DFT results

CaSn(BO3)2 (R-3) was studied in DFT-r2SCAN (remark: without LO-TO splitting), where its highest Γ-point phonon frequency equals 1241 cm^-1.

cubic perovskite CaCsF3 was studied in DFT-r2SCAN (remark: without LO-TO splitting), where its highest Γ-point phonon frequency equals 369 cm^-1.

monoclinic CrCuCaS3 (P2_1/m, No. 11) was studied in DFT-r2SCAN (remark: without LO-TO splitting), where its highest Γ-point phonon frequency equals 324 cm^-1.

Li-natrolite (Li2Al2Si3O10·2H2O) was studied in DFT-r2SCAN (remark: without LO-TO splitting), where its highest Γ-point phonon frequency equals 3736 cm^-1.

ZrF4 (C2/c) was studied in DFT-r2SCAN (remark: without LO-TO splitting), where its highest Γ-point phonon frequency equals 663 cm^-1.

Within r²SCAN+U, orthorhombic VBa2O3F (Pmmn, No. 59) (remark: without LO-TO splitting) is found to have a highest Γ-point phonon frequency of 640 cm^-1.

Within DFT-r2SCAN, orthorhombic SrCaC2O6 (Pmc2_1, No. 26) (remark: without LO-TO splitting) is found to have a highest Γ-point phonon frequency of 1552 cm^-1.

monoclinic RhAg3F6 (C2/m, No. 12) was studied in DFT-r2SCAN (remark: without LO-TO splitting), where its highest Γ-point phonon frequency equals 515 cm^-1.

Within DFT-r2SCAN, cubic AuAg3Te2 (I4_132, No. 214) (remark: without LO-TO splitting) is found to have a highest Γ-point phonon frequency of 179 cm^-1.

Within DFT-r2SCAN, monoclinic VAgO3 (P2_1/m, No. 11) (remark: without LO-TO splitting) is found to have a highest Γ-point phonon frequency of 897 cm^-1. Experiment gives VAgO3 (C2/c) a highest zone-centre phonon of 930 cm⁻¹ (powder, ATR-FTIR).

Within DFT-r2SCAN, MgSn2F6 (P21/c) (remark: without LO-TO splitting) is found to have a highest Γ-point phonon frequency of 493 cm^-1.

Within DFT-r2SCAN, CrSbS2 (P21/m) (remark: has imaginary modes; without LO-TO splitting) is found to have a highest Γ-point phonon frequency of 360 cm^-1.

Hg2Nb2O7 (Fd-3m) was studied in DFT-r2SCAN (remark: has imaginary modes; without LO-TO splitting), where its highest Γ-point phonon frequency equals 872 cm^-1.

Within r²SCAN+rVV10, monoclinic C6H4Cl2MnN2 (P2_1/c, No. 14) (remark: without LO-TO splitting) is found to have a highest Γ-point phonon frequency of 3220 cm^-1.

Within r²SCAN+rVV10, orthorhombic HoSI (Pmmn, No. 59) (remark: without LO-TO splitting) is found to have a highest Γ-point phonon frequency of 318 cm^-1.

Sr6CdSn(BO3)6 (R-3) was studied in DFT-r2SCAN (remark: without LO-TO splitting), where its highest Γ-point phonon frequency equals 1336 cm^-1.

orthorhombic ZnBa2As2 (Cmc2_1, No. 36) was studied in r²SCAN+rVV10 (remark: without LO-TO splitting), where its highest Γ-point phonon frequency equals 205 cm^-1.

tetragonal InKRb2F6 was studied in DFT-r2SCAN (remark: has imaginary modes; without LO-TO splitting), where its highest Γ-point phonon frequency equals 499 cm^-1. As measured, InKRb2F6 (Fm-3m) has a highest zone-centre phonon of 507 cm⁻¹ (Raman scattering).

Within DFT-r2SCAN, Y-211 (CuY2BaO5) (remark: without LO-TO splitting) is found to have a highest Γ-point phonon frequency of 603 cm^-1.

Within r²SCAN+U, trigonal MnGeTeO6 (P-31c, No. 163) (remark: without LO-TO splitting) is found to have a highest Γ-point phonon frequency of 736 cm^-1.

Within DFT-r2SCAN, orthorhombic MnRbO4 (Pnma, No. 62) (remark: without LO-TO splitting) is found to have a highest Γ-point phonon frequency of 1024 cm^-1.

Within DFT-r2SCAN, tetragonal Sr3SiO5 (I4/mcm, No. 140) (remark: without LO-TO splitting) is found to have a highest Γ-point phonon frequency of 943 cm^-1.

Y2Sc4S9 (P-3c1) was studied in DFT-r2SCAN (remark: without LO-TO splitting), where its highest Γ-point phonon frequency equals 391 cm^-1.

CaFe2Ti2(PO4)6 (R3) was studied in r²SCAN+U (remark: without LO-TO splitting), where its highest Γ-point phonon frequency equals 1197 cm^-1.

HfP2S8 (P-4n2) was studied in r²SCAN+rVV10 (remark: without LO-TO splitting), where its highest Γ-point phonon frequency equals 658 cm^-1.

kotoite-type Mn3B2O6 was studied in r²SCAN+U (remark: without LO-TO splitting), where its highest Γ-point phonon frequency equals 1276 cm^-1.

Within PBEsol+U, monoclinic PdCuLa2O6 (P2_1/c, No. 14) (remark: without LO-TO splitting) is found to have a highest Γ-point phonon frequency of 593 cm^-1.

Within DFT-r2SCAN, trigonal IrMgF6 (P312, No. 149) (remark: without LO-TO splitting) is found to have a highest Γ-point phonon frequency of 636 cm^-1.

Ba2BiScO6 (Fm-3m) was studied in DFT-r2SCAN (remark: without LO-TO splitting), where its highest Γ-point phonon frequency equals 713 cm^-1.

monoclinic Al2Cu2TeSe3 (C2, No. 5) was studied in DFT-r2SCAN (remark: without LO-TO splitting), where its highest Γ-point phonon frequency equals 359 cm^-1.

monoclinic HgAg2GeSe3S (Cm, No. 8) was studied in r²SCAN+rVV10 (remark: has imaginary modes; without LO-TO splitting), where its highest Γ-point phonon frequency equals 366 cm^-1.

tetragonal CuCs2F6 (I4/mmm, No. 139) was studied in DFT-r2SCAN (remark: has imaginary modes; without LO-TO splitting), where its highest Γ-point phonon frequency equals 658 cm^-1.